| crystal | symmetry | case | theory | remark | computed band-gap energy [eV] | expt. |
|---|---|---|---|---|---|---|
| monoclinic CrCl₃ | - | - | B3LYP | it relaxed far from the starting structure | 4.21 | optical gap = 3.1 eV (monoclinic layered, optical transmission) |
| Ba2In2Se5 | Pbca | - | HSEsol | - | 2.33 | - |
| orthorhombic BiSeI | Pnma, #62 | on the r2SCAN+rVV10 structure | HSE06 hybrid DFT | it relaxed far from the starting structure | 2.17 | optical gap = 1.32 eV (light polarised E perpendicular to c) |
| antifluorite K₂Se | - | - | HSE06+D3 | - | 3.18 | - |